AuCu3-type ScGa3 was studied in PBE, where its compression modulus equals 72 GPa.
Within PBEsol, hexagonal PrRu3B2 (P6/mmm) (-2% biaxial strain in the (0001) plane) is found to have a D(E) averaged from about 0.2 eV below to about 0.2 eV above E_F of 1.381 states/eV per atom, a spin polarisation in the vicinity of the Fermi level of 10.76 %, a max. atomic spin moment m_s of 0.206 Bohr magnetons, an E(ε) − E(0) of 52.25 meV/atom and an average of the two in-plane principal stresses (tension taken as positive) of -10.01 GPa.
Within BLYP, trigonal ordered MnS0.5Se0.5 (P3m1) (on the lattice of Zn2SSe) is found to have a D(E) averaged from about 0.2 eV below to about 0.2 eV above E_F of 0.360 states/eV per atom, a Fermi velocity averaged over the Fermi surface of 1.518 10⁵ m/s, a spin polarisation in the vicinity of the Fermi level of -36.18 % and a max. atomic spin moment m_s of 4.640 Bohr magnetons.
GaAl5N3P3 (Cm) was studied in MACE-MPA-0 (machine-learned potential), where its shear modulus (VRH average) equals 43.34 GPa, its Young's modulus (Voigt–Reuss–Hill average) equals 114.8 GPa, its polycrystalline Poisson's ratio ν (Hill average) equals 0.324, its theoretical Vickers hardness (H_v, empirical model) equals 6.544 GPa, its longitudinal sound speed in the polycrystalline material equals 7.307 km/s and its transverse sound velocity v_t of the polycrystalline aggregate equals 3.726 km/s.
tetragonal Pb3Zr2Se7 (I4/mmm) (on the lattice of Pb3Zr2S7) was studied in PBEsol, where its mean nearest-neighbour (NN) spacing equals 2.641 Å and its mean Se-site bond distance (CN = 2) equals 2.613 Å.
Within PW91, a freestanding sheet of PbSe (on the lattice of SnSe) (remark: doubtful: a control may not isolate what it is meant to, or may not be quite as described) is found to have a lowest ω_opt(Γ) (< 0 if imaginary) of 38.14 cm^-1.
GaAlPSb (Pmm2) was studied in PBE, where its lowest ω_opt(Γ) (< 0 if imaginary) equals 76.67 cm^-1.
rhombohedral ReCl6 (R-3) (at 4 GPa) was studied in r2SCAN, where its D(E) averaged from about 0.2 eV below to about 0.2 eV above E_F equals 0.415 states/eV per atom, its spin polarisation in the vicinity of the Fermi level equals 99.32 % and its max. atomic spin moment m_s equals 0.940 Bohr magnetons.
tetragonal AlTaO4 (P-4m2) (at 16 GPa) was studied in PBE, where its unit-cell edge length a equals 3.355 Å, its c equals 4.999 Å, its crystallographic density D_x equals 8.022 g/cm^3, its mean nearest-neighbour (NN) spacing equals 1.902 Å, its d_min(O–first shell) equals 1.896 Å and its longest center-to-vertex distance in the O coordination polyhedron equals 1.907 Å. When AlTaO4 (alumotantite, Pbcn) at ambient pressure is measured, the density is 7.47 g/cm³.
Within rVV10, monoclinic ZrMoSe4 (P2/m) is found to have a magnetic moment of 0.1 Bohr magnetons per atom.
Within r2SCAN, monoclinic Ta2NbVO10 (Pm) (-2.4% biaxial strain in the (001) plane) is found to have an average volume per atom of 13 A^3/atom.
Within PBEsol, trigonal AuInS2 (P3m1) is found to have an average volume per atom of 24 A^3/atom.
tetragonal Ba2TaTiO6 (P4/mmm) was studied in PBEsol, where its heat of formation equals -3.2 eV atom⁻¹.
Within mBJ, orthorhombic VSe (Cmcm) (at 8 GPa) is found to have a magnetic moment of 0.0 Bohr magnetons per atom.
Within CHGNet 0.3.0+D3(BJ) (machine-learned potential), rhombohedral PbSiC2 (R3m) (-3% biaxial strain in the (0001) plane, other dimensions held) is found to have an E(ε) − E(0) of 25.09 meV/atom and an average of the two in-plane principal stresses (tension taken as positive) of -10.66 GPa.
Within PET-OMat-S (machine-learned potential), tetragonal ThRh2Si2 (I4/mmm) (+2.4% biaxial strain in the (100) plane, other dimensions held) (remark: without LO-TO splitting) is found to have a highest-frequency Γ mode without LO–TO splitting of 335 cm^-1.
rock-salt ZrN (+1.5% biaxial strain in the (001) plane) was studied in PBEsol, where its D(E) averaged from about 0.2 eV below to about 0.2 eV above E_F equals 0.342 states/eV per atom and its Fermi velocity averaged over the Fermi surface equals 9.888 10⁵ m/s.
BScN2 (P-4m2) was studied in PBEsol, where its crystallographic density D_x equals 3.642 g/cm^3, its mean nearest-neighbour (NN) spacing equals 1.767 Å, its unit-cell edge length a equals 2.911 Å, its c equals 4.509 Å and its mean B-site bond distance (CN = 4) equals 1.680 Å.
rhombohedral HfAlCSi (R3m) was studied in PBE, where its crystallographic density D_x equals 7.079 g/cm^3, its mean nearest-neighbour (NN) spacing equals 2.312 Å, its unit-cell edge length a equals 3.178 Å, its c equals 19.75 Å and its mean Hf-site bond distance (CN = 3) equals 2.263 Å.
Within LDA, trigonal BiGe2SbSe5 (P3m1) (remark: doubtful: it includes the strain energy of another functional's geometry) is found to have a heat of formation of -0.3 eV atom⁻¹.
Within PBEsol, TiTa (Cmmm) (-2.4% uniaxial strain along [100]) is found to have a longest center-to-vertex distance in the Ti coordination polyhedron of 2.805 Å and a ⟨ε_⊥⟩ of 1.032 %.
wurtzite BN (+3% uniaxial strain along [0001]) was studied in PBE0+D4, where its calculated band gap E_g equals 7.3 eV. As measured, unstrained BN (hexagonal, P63/mmc) has a band gap of 6.0 eV (direct).
tetragonal HfTiVN3 (I4mm) was studied in PBEsol, where its unit-cell edge length a equals 3.032 Å, its c equals 12.92 Å, its crystallographic density D_x equals 8.930 g/cm^3, its mean nearest-neighbour (NN) spacing equals 2.053 Å, its d_min(Ti–first shell) equals 1.992 Å and its longest center-to-vertex distance in the Ti coordination polyhedron equals 2.295 Å.
Within PBE, monoclinic Mg2Hg2SeTe3 (Cm) (remark: doubtful: the gap is so narrow that the bands may be inverted) is found to have a hole conductivity effective mass (directional harmonic mean) of 0.103 m_0.
Within WC, tetragonal Fe (I4/mmm) (+3.38% shear strain between [110] and [001]) is found to have a D(E) averaged from about 0.4 eV below to about 0.4 eV above E_F of 1.300 states/eV per atom and a max. atomic spin moment m_s of 1.538 Bohr magnetons. Experimentally, unstrained Fe (γ, Fm-3m) has an ordered moment of 0.7 μB (for Fe, neutron diffraction).
Within MACE-MPA-0 (machine-learned potential), trigonal InGa2BAs4 (P3m1) is found to have an average volume per atom of 23 A^3/atom.
Within PBE, a freestanding sheet of BiSb5Te9 (+0.5% uniaxial strain along a shortest lattice vector) is found to have a unit-cell edge length a of 4.351 Å, a lattice parameter b of 22.51 Å, a mean nearest-neighbour (NN) spacing of 3.052 Å, a vertical distance between the top and bottom atoms of 7.478 Å, a d_min(Te–first shell) of 2.994 Å and a longest center-to-vertex distance in the Te coordination polyhedron of 3.257 Å.
Within SevenNet-0+D3(BJ) (machine-learned potential), cadmoselite (CdSe) (-0.75% biaxial strain in the (0001) plane) is found to have an E(ε) − E(0) of 0.732 meV/atom and an average of the two in-plane principal stresses (tension taken as positive) of -0.550 GPa.
Within PBE, 9R Li (R-3m) is found to have a D(E) averaged from about 0.2 eV below to about 0.2 eV above E_F of 0.495 states/eV per atom, a Fermi velocity averaged over the Fermi surface of 7.733 10⁵ m/s, a free-carrier plasma energy averaged over all directions of 6.508 eV, an intraband plasma energy for polarisation parallel to the basal plane of 6.499 eV, an ω_p ∥ c of 6.526 eV and a ρ_0λ averaged over transport directions of 9.626 10⁻¹⁶ Ω m². Experiment gives Li (Im-3m) a plasma energy of 6.4 eV (Drude fit to optical data) and a plasma energy of 6.4 eV (by fitting optical data).
trigonal LaAlO3 (P3m1) was studied in GW (G₀W₀@PBE), where its calculated smallest direct gap equals 3.640 eV. When LaAlO3 (perovskite, R-3c) is measured, the band gap is 5.6 eV.
Within PBEsol, orthorhombic Zr2Nb3CN4 (Immm) is found to have a crystallographic density D_x of 7.925 g/cm^3, a mean nearest-neighbour (NN) spacing of 2.204 Å, a unit-cell edge length a of 3.157 Å, a lattice parameter b of 4.439 Å, a c of 15.82 Å and a mean Zr-site bond distance (CN = 6) of 2.237 Å.
Within LDA, monoclinic ordered W0.5Mo0.5Te2 (Pm) (+4.5% shear strain between [010] and [001]) is found to have a D(E) averaged from about 0.4 eV below to about 0.4 eV above E_F of 0.339 states/eV per atom.